Calculated properties

Compound & Symmetry & System & Functional & Remark & Result & experiment \\
\hline
strontium aluminum niobium oxide (SrAl$_2$NbO$_6$) & No. 121 & - & DFT (r2SCAN) & - & ρ$_{calc}$ 5.494 g/cm^3; ⟨d$_{NN}$⟩ 1.978 Å; a-axis length 5.139 Å; unit-cell parameter c 7.566 Å; average of the 4 shortest interatomic distances from the Nb site 2.089 Å & - \\
tausonite (strontium titanate) & - & - & DFT-PBEsol & - & theoretical band gap E$_g$ 1.9 eV & band gap = 3.25 eV (cubic perovskite) \\
LaYNb2O8 & C2 & - & MACE-MPA-0+D3(BJ) (machine-learned potential) & - & arithmetic mean of the Voigt and Reuss shear moduli 54.75 GPa; E$_{VRH}$ 144.0 GPa & - \\
hafnium germanate (HfGeO$_4$) & No. 31 & - & MACE-MPA-0 (machine-learned potential) & - & lowest optical-branch frequency at the BZ center (negative for an imaginary mode) 89.93 cm-1 & - \\
MgHgHF3 & Cmcm & - & DFT-PBE & doubtful: it includes the strain energy of another functional's geometry & E$_{form}$ -1.9 eV/atom & - \\
RuPd2Pt3Si3 & Amm2 & - & DFT (r2SCAN) & - & E$_{form}$ -0.6 eV/atom & - \\
GeO$_7$SiY$_2$ & No. 8 & - & DFT (r2SCAN) & without LO-TO splitting & ω$_{max}$(Γ) 1032 cm-1 & - \\
indium gallium nitride (InGa$_3$N$_4$) & No. 156 & - & GW (G0W0@PBE) & - & theoretical band gap E$_g$ 1.5 eV & InGa3N4 (alloy, P63mc): band gap = 2.55 eV (film, 105 nm, 295 K, optical transmission) \\
As$_4$In$_5$P & No. 8 & (001) biaxial strain, ε = -1.5% & HSEsol & - & theoretical direct gap E$_g$,dir 0.488 eV & - \\
Fe2CoPd & R3m & - & PET-OMat-S (machine-learned potential) & - & E$_{form}$ 0.1 eV/atom & - \\
cesium sodium aluminum fluoride (Cs$_2$NaAlF$_6$) & No. 225 & - & PET-MAD-S 1.6 (machine-learned potential) & - & cell volume per atom 16 Å³/atom & Cs2NaAlF6 (R-3m): volume = 16.42 Å³/atom (diffraction) \\
SeSn$_4$Te$_3$ & No. 123 & (001) biaxial strain, ε = -1.5% & DFT-PBEsol & - & out-of-plane strain normal to (001) 0.145 % & - \\
Ta-Nb-Ga compound Ta$_3$Nb$_3$Ga$_2$ & No. 25 & - & DFT-PBE & doubtful: it includes the strain energy of another functional's geometry & E$_{form}$ -0.1 eV/atom & - \\
lanthanum sodium oxide (LaNaO$_2$) & No. 166 & - & DFT-PBEsol & - & cell volume per atom 20 Å³/atom & - \\
TiSn2PtS8 & P2/m & -1.5% uniaxial strain along [100] & DFT (LDA) & - & electronic density of states near the Fermi level (within about 0.4 eV) 0.186 states/eV per atom & - \\
Cu2GaAlS4 & I-4 & - & PBEsol+D3 & - & cell volume per atom 18 Å³/atom & - \\
Cu-Al compound CuAl$_5$ & No. 164 & -4.5% [0001] uniaxial strain & DFT-PBEsol & - & uniaxial normal stress (compression negative) -1.700 GPa & - \\
α-Sn & Fd-3m & - & DFT-PBE & - & cell volume per atom 37 Å³/atom & volume = 34.19 Å³/atom (diffraction) \\
tantalum molybdenum selenide (TaMoSe$_4$) & No. 10 & - & rev-vdW-DF2 & - & theoretical band gap E$_g$ 0.0 eV & - \\
yttrium indium gallium oxide (YInGa$_2$O$_6$) & No. 146 & under biaxial strain of +3% in the (10$\bar{1}$0) plane, other dimensions fixed & DFT-PBE & - & ⟨d$_{NN}$⟩ 2.082 Å; shortest Ga–X distance (X in the first shell) 2.012 Å; maximum first-shell Ga–neighbour separation r$_{max}$ 2.225 Å & - \\
Hf3GeO8 & P-43m & +2% biaxial strain in the (111) plane & DFT-PBE & - & cell volume per atom 11 Å³/atom & - \\
rubidium nickel aluminum fluoride (RbNiAlF$_6$) & No. 74 & - & PBE+U & - & cell volume per atom 14 Å³/atom & - \\
copper indium gallium sulfide (Cu$_2$InGaS$_4$) & No. 82 & (001) biaxial strain, ε = -1% & MACE-MPA-0+D3(BJ) (machine-learned potential) & - & strain energy per atom 0.873 meV atom⁻¹; ⟨σ$_∥$⟩ (tension positive) -0.710 GPa & - \\
Cd$_2$SeTe & No. 160 & (0001) biaxial strain, ε = +1% & DFT-PBEsol & - & out-of-plane strain normal to (0001) -0.875 % & - \\